Calculated properties

HSE06 predicts that ScCuSe2 (R-3m, no. 166) has a theoretical bandgap energy of 2.0 eV.
LAK predicts that Be3CdS2Se2 (R3m, no. 160) (lattice fixed to that of Be3ZnS2Se2) has a theoretical bandgap energy of 1.9 eV.
r²SCAN gives Ti2VSi3 (Amm2, no. 38) (-1.6% (100) biaxial strain) a theoretical bandgap energy of 0.0 eV.
BEEF-vdW gives Zr3SSe3Te2 (P3m1, no. 156) a theoretical bandgap energy of 0.0 eV.
PBE0+SOC predicts that Al4GeSiO10 (Amm2, no. 38) has a theoretical bandgap energy of 7.2 eV.
HSE12s gives rutile germanium oxide (P4_2/mnm, no. 136) (+1.5% [001]/[110] shear strain) a theoretical bandgap energy of 4.7 eV. When unstrained GeO2 (rutile, P42/mnm) is measured, the band gap is 4.68 eV.
DD-r2SCANH+SOC gives sodium bismuth sulfide (R-3m, no. 166) a theoretical bandgap energy of 1.7 eV. Experimentally, NaBiS2 (alloy, Fm-3m) has a band gap of 1.4 eV (nanostructure, optical absorption).
optB86b-vdW predicts that InLa2 (Cmcm, no. 63) has a theoretical bandgap energy of 0.0 eV.
DD-RSH-CAM predicts that Cu4Zn2Si2Se5S3 (P1, no. 1) has a theoretical bandgap energy of 2.6 eV.
ωB97X predicts that TiSi2C3 (P6_3mc, no. 186) (+3% uniaxial deformation along [0001]) has a theoretical bandgap energy of 6.0 eV.
LDA gives Ca3Sn2Cu2As4 (P-3m1, no. 164) a theoretical bandgap energy of 0.0 eV.
HSE06+D3(BJ) predicts that chromium silicon telluride (R-3, no. 148) (+0.8% uniaxial deformation along [1-100]) has a theoretical bandgap energy of 0.9 eV. When unstrained CrSiTe3 (layered rhombohedral R-3) is measured, the band gap is 0.4 eV (single crystal, 300 K, UV-visible absorption).
PBEsol gives zirconium(IV) nitride (Pnma, no. 62) a theoretical bandgap energy of 1.0 eV. Experiment gives Zr3N4 (Pnma) a band gap of 1.8 eV (optical absorption).
HSE06 predicts that trirutile-type MgBi2O6 (+3% uniaxial deformation along [001]) has a theoretical bandgap energy of 0.8 eV. In the lab, unstrained MgBi2O6 (trirutile, P42/mnm) shows a band gap of 1.66 eV (powder, UV-Vis diffuse reflectance).
r2SCAN+SOC predicts that ZrTiNb4Mo6 (C2/m, no. 12) has a theoretical bandgap energy of 0.0 eV.
HSE06 gives 2H-copper(I) aluminate (-2.4% (11-20) biaxial strain) a theoretical bandgap energy of 3.7 eV.